{"compound": "tetragonal ZnHg₂Mg₂Te₅", "space_group": "I4̄m2", "system": "-1% biaxial strain in the (001) plane", "method": "SevenNet-l3i5 (machine-learned potential)", "volume [Å³/atom]": 34.3}
{"compound": "tetragonal RuUSb₂", "space_group": "P4/nmm", "method": "DFT (r2SCAN)", "remark": "doubtful", "volume [Å³/atom]": 22.9}
{"compound": "Ga2SiO5", "space_group": "Pnma", "method": "DFT (r2SCAN)", "volume [Å³/atom]": 11.3}
{"compound": "hexagonal NaKRbAs", "space_group": "P6₃mc", "method": "SevenNet-l3i5 (machine-learned potential)", "volume [Å³/atom]": 35.4}
{"compound": "trigonal Sn₂Ni₃Co", "space_group": "P3̄m1", "system": "-1.2% biaxial strain in the (0001) plane", "method": "DFT (r2SCAN)", "volume [Å³/atom]": 13.2}
{"compound": "tetragonal Fe₉PdPt₂", "space_group": "P4/mmm", "system": "-0.5% uniaxial strain along [001]", "method": "EAM (force field)", "volume [Å³/atom]": 12.2}
{"compound": "tetragonal WNb₂Ge₂", "space_group": "P4/mbm", "method": "DFT (r2SCAN)", "volume [Å³/atom]": 16.2}
{"compound": "Rb2GeClBr5", "space_group": "I4mm", "system": "+2.4% biaxial strain in the (001) plane", "method": "hybrid DFT (HSE06)", "volume [Å³/atom]": 34.1}
{"compound": "Re4S2Se5Te", "space_group": "P3m1", "method": "DFT (LDA)", "volume [Å³/atom]": 18.8}
{"compound": "trigonal TlInF₆", "space_group": "P3̄", "method": "hybrid DFT (HSE06)", "volume [Å³/atom]": 16.6}
{"compound": "cubic MgNiPtTi", "space_group": "F4̄3m", "method": "DFT (r2SCAN)", "volume [Å³/atom]": 14.5}
{"compound": "Ag2N2C2SO", "space_group": "Pm", "method": "SevenNet-l3i5+D3(BJ) (machine-learned potential)", "volume [Å³/atom]": 16.9}
{"compound": "tetragonal TiAgLaO₄", "space_group": "P4/nmm", "system": "at 9 GPa", "method": "DFT-PBEsol", "volume [Å³/atom]": 12.2, "observed": "TiAgLaO4 (P4/nmm) at ambient pressure: volume = 13.31 Å³/atom (diffraction)"}
{"compound": "orthorhombic Cd₂MgTe₃", "space_group": "Imm2", "method": "DFT-PBEsol", "volume [Å³/atom]": 33.9}
{"compound": "trigonal Ga₅InP₂Sb₄", "space_group": "P3m1", "system": "at 4 GPa", "method": "DFT-PBEsol", "volume [Å³/atom]": 24.9}
{"compound": "orthorhombic Mg₃Cd₂S₃Se₂", "space_group": "Imm2", "system": "-0.8% biaxial strain in the (010) plane", "method": "DFT-PBEsol", "volume [Å³/atom]": 24.5}
{"compound": "orthorhombic ZnCuRuMg", "space_group": "Pmmm", "method": "PET-MAD-S 1.6 (machine-learned potential)", "volume [Å³/atom]": 13.6}
{"compound": "monoclinic Ni₃Pt₄Co₃Mn₂", "space_group": "P2/m", "system": "+3% biaxial strain in the (001) plane", "method": "DFT-PBEsol", "volume [Å³/atom]": 12.7}
{"compound": "rhombohedral AlFe₄VSi₂", "space_group": "R3̄m", "system": "R-3m order with 50% unlike pairs", "method": "MACE-MPA-0 (machine-learned potential)", "volume [Å³/atom]": 10.9}
{"compound": "MgH2", "space_group": "Fm-3m", "method": "DFT (r2SCAN)", "volume [Å³/atom]": 8.7, "observed": "MgH2 (P42/mnm): volume = 10.27 Å³/atom (diffraction)"}
{"compound": "monoclinic Si₂HCl₅", "space_group": "P2₁/c", "system": "at 1 GPa", "method": "HSE06+D3(BJ)", "volume [Å³/atom]": 23.5}
{"compound": "orthorhombic Pt₈La₂P", "space_group": "Amm2", "system": "+0.8% uniaxial strain along [100]", "method": "DFT-PBEsol", "volume [Å³/atom]": 18.2}
{"compound": "tetragonal Ca₂Sr₂Sb₂S", "space_group": "I4/mmm", "method": "DFT-PBEsol", "volume [Å³/atom]": 31.8}
{"compound": "KInPo", "space_group": "P21/m", "method": "DFT (r2SCAN)", "volume [Å³/atom]": 39.2}
{"compound": "tetragonal GaAg₂BaSe₄", "space_group": "I4̄2m", "method": "r2SCAN+SOC", "volume [Å³/atom]": 26.1}
{"compound": "monoclinic Ga₄InP₅", "space_group": "Cm", "method": "GFN1-xTB (tight binding)", "volume [Å³/atom]": 23.0}
{"compound": "tetragonal ZnCu₆Ni", "space_group": "P4/mmm", "system": "-1.5% biaxial strain in the (001) plane", "method": "optPBE-vdW", "volume [Å³/atom]": 12.1}
{"compound": "trigonal Mg₅SnSe₄Te₂", "space_group": "P3m1", "method": "DFT-PBEsol", "volume [Å³/atom]": 30.1}
{"compound": "famatinite-type GaIn₃As₄", "space_group": "I4̄2m", "method": "DFT-PBEsol", "volume [Å³/atom]": 26.8}
{"compound": "IrCu4Ag", "space_group": "P3m1", "method": "DFT (r2SCAN)", "volume [Å³/atom]": 13.1}
{"compound": "B2 MoTa", "method": "EAM (force field)", "volume [Å³/atom]": 16.7}
{"compound": "α-carbon tetrafluoride", "system": "at 8 GPa", "method": "HSE06+D3", "volume [Å³/atom]": 9.5, "observed": "CF4 (C2/c) at ambient pressure: volume = 13.32 Å³/atom (diffraction)"}